r²SCAN+rVV10 run on cesium hexabromobismuthate(III) [P42/m] finished: formation energy per atom = -1.6 eV atom⁻¹
DFT (r2SCAN) run on V4ZnGeC2 [P-6m2] finished: average partial charge on vanadium by Bader partitioning = 1.24 e, average partial charge on zinc by Bader partitioning = -0.55 e, average partial charge on germanium by Bader partitioning = -0.79 e, average partial charge on carbon by Bader partitioning = -1.81 e
DFT (r2SCAN) run on Ca3LaZn8 [R3m] finished: bulk modulus = 55 GPa
r²SCAN+U run on TlCeCu2F8 [I422] finished: m_e* in the ab plane = 10 m_0, m_e*[001] = 4.2 m_0
hybrid DFT (HSE06) run on LaPu2I6 [C2/m] finished: calculated E_gap = 0.0 eV
r²SCAN+U run on Co2Ti3W(PO4)6 [R3] finished: minimum P–O interatomic distance = 1.50 Å, minimum Ti–O interatomic distance = 1.86 Å, minimum W–O interatomic distance = 2.07 Å, minimum Co–O interatomic distance = 2.14 Å
DFT (r2SCAN) run on SrZn2AlGe [I4mm] finished: n(Ge 4p) per atom summed over filled states = 3.9, centre of gravity of the occupied Ge 4p states with respect to the Fermi energy = -2.72 eV
DFT (r2SCAN) run on Sc2SnP [R-3m] finished: N_3d(E_F) of Sc in states/(eV·Sc atom) = 0.53, N_5s(E_F) of Sn in states/(eV·Sn atom) = 0.010, N_5p(E_F) of Sn in states/(eV·Sn atom) = 0.27, N_3p(E_F) of P in states/(eV·P atom) = 0.019
DFT (r2SCAN) run on Sr3Al4 [Immm] finished: D(E_F) = 0.56 per eV per atom
r²SCAN+rVV10 shifted to the HSE06 gap run on Ca4CdSe5 [R-3m] finished: direct absorption edge (α = 1 μm⁻¹) = 3.31 eV, calculated offset of the absorption onset above the band gap = 0.26 eV, direct absorption edge (α = 10 μm⁻¹) = 3.86 eV, coefficient of direct absorption for 589 nm light = 0.00 per μm, ideal solar cell efficiency η (thickness L = 0.5 μm, direct absorption) = 2.0 %
DFT (r2SCAN) run on antiperovskite Co3SnC finished: principal EFG component V_zz at the Co site = 1.04 ×10²¹ V/m², EFG asymmetry (Co) = 0.00, absolute value of eQV_zz/h at the cobalt nucleus = 10.6 MHz, highest nuclear quadrupole resonance frequency of cobalt = 2.27 MHz, principal EFG component V_zz at the Sn site = 0.00 ×10²¹ V/m², principal EFG component V_zz at the C site = 0.00 ×10²¹ V/m²
DFT (r2SCAN) run on Np2Ti2O5S2 [I4/mmm] finished: Np spin moment magnitude (with SOC) = 3.18 μ_B, spin contribution to the total magnetic moment with SOC = 7.72 μB per formula unit
DFT (r2SCAN) run on Y7Ni2Te2 [Imm2] finished: C44 = 23.1 GPa, C55 = 30.5 GPa, C66 = 40.0 GPa
DFT (r2SCAN) run on MnRhZn [Cm] finished: C46 = -5.6 GPa
r²SCAN+rVV10 shifted to the HSE06 gap run on La2I5 [P21/m] finished: long-wavelength refractive index = 2.55, ε_∞ = 6.52, real part of the complex refractive index at 589 nm = 2.31, static electronic birefringence = 0.333, 589 nm birefringence = 0.190, direct absorption edge (α = 1 μm⁻¹) = 0.88 eV
DFT (r2SCAN) run on Hf2MnPd [Fm-3m] finished: ⟨V_Bader⟩(Hf) = 14.2 Å3, ⟨V_Bader⟩(Mn) = 17.7 Å3, ⟨V_Bader⟩(Pd) = 21.1 Å3
DFT (r2SCAN) run on LuOsO4 [P-1] finished: largest sphere-integrated spin magnetic moment = 1.11 μ_B
DFT (r2SCAN) run on Pd2Pt [P-3m1] finished: Curie point = 251 K, MFA critical temperature T_c = 324 K, θ_CW = 323 K, spin-wave bandwidth = 682 meV
r²SCAN shifted to the HSE06 gap run on CaCuF5 [C2/c] finished: refractive index n at 589 nm for polarisation normal to (100) = 1.61, refractive index n_b at 589 nm = 1.62, n_c(589 nm) = 1.76
DFT (r2SCAN) run on YZn3 [Pnma] finished: reflectance (λ = 450 nm) = 55 %, reflectance (λ = 550 nm) = 53 %, reflectance (λ = 633 nm) = 56 %, reflectance (λ = 650 nm) = 57 %
r²SCAN+rVV10 run on Ba4TeI4 [C2/m] finished: free-carrier plasma energy without interband screening = 2.41 eV, lowest principal unscreened plasma frequency = 1.56 eV, lowest plasmon frequency = 1.67 eV, width Δ(ħω) of the transparency band above the plasmon = 2.08 eV, total solar absorptance of an opaque surface = 67 %, VLT (10 nm film) = 94 %
DFT (r2SCAN) run on Mg5Ag4Sn [P4/mmm] finished: n(Ag 4d) per atom summed over filled states = 9.9, centre of gravity of the occupied Ag 4d states with respect to the Fermi energy = -5.41 eV, n(Sn 5s) per atom summed over filled states = 1.8, centre of gravity of the occupied Sn 5s states with respect to the Fermi energy = -7.24 eV, n(Sn 5p) per atom summed over filled states = 3.5, centre of gravity of the occupied Sn 5p states with respect to the Fermi energy = -3.11 eV
r²SCAN + spin-orbit coupling run on heterogenite (cobalt oxyhydroxide) [R-3m] finished: VB spin splitting = 0.00 meV, spin-splitting parameter α of the valence band = 0.00 eV Å, conduction-band spin splitting Δ_c = 0.00 meV, SOC-induced spin-splitting parameter α (conduction band) = 0.00 eV Å
DFT (r2SCAN) run on ScTiSnN [P63mc] finished: real part of the relative permittivity at 633 nm = 0.52, absorptive part ε_2 of the complex permittivity for 633 nm light = 19
r²SCAN+rVV10 run on HfCuBi [Pmma] finished: ρλ along the worst axis = 140 ×10⁻¹⁶ Ω m²
hybrid DFT (HSE06) run on RbAgCdCl4 [P21/m] finished: calculated E_gap = 3.8 eV
DFT (r2SCAN) run on Ca4CuGa3 [Pmm2] finished: free-carrier plasma energy without interband screening = 3.65 eV, lowest principal unscreened plasma frequency = 1.32 eV, lowest plasmon frequency = 11.79 eV, plasmonic figure of merit −ε′/ε″ at 633 nm = 0.59, total solar absorptance of an opaque surface = 38 %, VLT (10 nm film) = 40 %
r²SCAN shifted to the HSE06 gap run on AgHf2TeO8 [Cmmm] finished: long-wavelength refractive index = 2.29, ε_∞ = 5.24, real part of the complex refractive index at 589 nm = 3.15, static electronic birefringence = 0.622, 589 nm birefringence = 2.283, direct absorption edge (α = 1 μm⁻¹) = 2.22 eV
DFT (r2SCAN) run on LaGd2Mg3CdIn2 [Amm2] finished: average partial charge on lanthanum by Bader partitioning = 1.26 e, average partial charge on gadolinium by Bader partitioning = 1.32 e, average partial charge on magnesium by Bader partitioning = 1.24 e, average partial charge on cadmium by Bader partitioning = -2.84 e, average partial charge on indium by Bader partitioning = -2.38 e
DFT (r2SCAN) run on YScIr4 [F-43m] finished: principal EFG component V_zz at the Y site = 0.00 ×10²¹ V/m², principal EFG component V_zz at the Sc site = 0.00 ×10²¹ V/m²
hybrid DFT (HSE06) run on LaBiS3 [P21/c] finished: calculated direct band gap = 2.31 eV, calculated band gap including spin-orbit coupling = 1.94 eV, calculated SOC-corrected minimum direct gap = 1.97 eV
r²SCAN+rVV10 run on PtF5 [P21/c] finished: volume per atom = 13 Å^3/atom [observed: volume 14.00 Å³/atom (293 K, diffraction)]